| Compound | Space group | System | experimental value | Method | Remark | Result |
|---|---|---|---|---|---|---|
| ZrSi$_{2}$O$_{6}$ | C222, #21 | - | - | DFT-PBEsol | - | volume 17.2 Å³/atom |
| CoCu | Cmmm | at 6 GPa | - | EAM (force field) | - | volume 11.2 Å³/atom |
| Al$_{4}$P$_{3}$As | Cm, #8 | - | - | MACE-MPA-0 (machine-learned potential) | - | volume 21.3 Å³/atom |
| stannite-type copper iron tin selenide | - | +0.5% (001) biaxial strain | - | DFT-PBEsol | - | volume 22.3 Å³/atom |
| TaNbAl$_{10}$ | P312, #149 | - | - | DFT (r2SCAN) | doubtful | D(E) averaged from about 0.4 eV below to about 0.4 eV above E$_{F}$ 0.454 states/eV per atom |
| cubic perovskite potassium trifluorozincate | - | under uniaxial strain of -2.4% in the [001] direction, other dimensions fixed | KZnF3 (Pm-3m): highest zone-centre phonon 408 cm⁻¹ (at room temperature, by infrared reflectivity, on a single crystal) | DFT-PBE | without LO-TO splitting | top zone-centre optical mode 440 cm^-1 |
| NbTi$_{2}$W$_{3}$N$_{6}$ | P3m1, #156 | at 7.5 GPa | - | DFT-PBEsol | - | volume 9.7 Å³/atom |
| chalcopyrite magnesium silicon nitride | - | - | - | DFT-PBEsol | - | volume 10.6 Å³/atom |